Simulation summary

## La2RhZn2 (space group C2/m)
DFT (r2SCAN) results
mean atomic volume: 24.4 A^3/atom

## K3Ag3Ta2S8 (space group C2/c)
r2SCAN+rVV10 results
mean atomic volume: 26.9 A^3/atom
experiment: volume 25.37 Å³/atom (diffraction)

## HfAgGa2 (space group P4/mmm)
DFT (r2SCAN) results
mean atomic volume: 17.2 A^3/atom

## beta-aluminum hydride
DFT (r2SCAN) results
mean atomic volume: 11.4 A^3/atom
experiment: AlH3 (Pnnm): volume 9.52 Å³/atom (293 K, diffraction)

## Rb2TlCu2Cl6 (space group P-1)
r2SCAN+rVV10 results
mean atomic volume: 28.6 A^3/atom

## Sr5Sb3O (space group I4/mcm)
r2SCAN+rVV10 results
mean atomic volume: 31.7 A^3/atom

## Cs3Sm2TbSe6 (space group C2/m)
r2SCAN+rVV10 results
mean atomic volume: 32.8 A^3/atom

## Rb3AgSe4 (space group Immm)
r2SCAN+rVV10 results
mean atomic volume: 33.8 A^3/atom

## C18H10F2N2O (space group P-1)
r2SCAN+rVV10 results
mean atomic volume: 10.0 A^3/atom

## Y4SnGeC (space group Cmcm)
DFT (r2SCAN) results
mean atomic volume: 25.0 A^3/atom

## C12H12CaN2O8 (space group P21/c)
r2SCAN+rVV10 results
mean atomic volume: 9.5 A^3/atom

## Y3PdIn3Si2 (space group P-62m)
DFT (r2SCAN) results
mean atomic volume: 21.7 A^3/atom

## Na3PtRh3O8 (space group R-3m)
DFT (r2SCAN) results
mean atomic volume: 11.6 A^3/atom

## LaAgSn2 (space group Cmcm)
DFT (r2SCAN) results
mean atomic volume: 26.7 A^3/atom

## Li2AgNp3S8 (space group R3m)
DFT (r2SCAN) results
mean atomic volume: 24.1 A^3/atom

## Zn2V3O8 (space group P63mc)
r2SCAN+U results
mean atomic volume: 10.5 A^3/atom

## FrCmTe2 (space group R-3m)
r2SCAN+rVV10 results
mean atomic volume: 41.1 A^3/atom

## BaAgTe2 (space group P4/nmm)
r2SCAN+rVV10 results
mean atomic volume: 31.1 A^3/atom

## Zr6FeRh5 (space group Cmmm)
DFT (r2SCAN) results
mean atomic volume: 17.5 A^3/atom

## CoHfF6 (space group R-3m)
r2SCAN+U results
mean atomic volume: 16.4 A^3/atom

## PbTi(PO4)2 (space group C2/c)
DFT (r2SCAN) results
mean atomic volume: 13.3 A^3/atom

## K2CaYbP2 (space group P-4m2)
r2SCAN+rVV10 results
mean atomic volume: 30.5 A^3/atom

## Ti3Nb2B6 (space group Cmmm)
DFT (r2SCAN) results
mean atomic volume: 10.3 A^3/atom

## Cs2OsS4 (space group P21/m)
r2SCAN+rVV10 results
mean atomic volume: 32.6 A^3/atom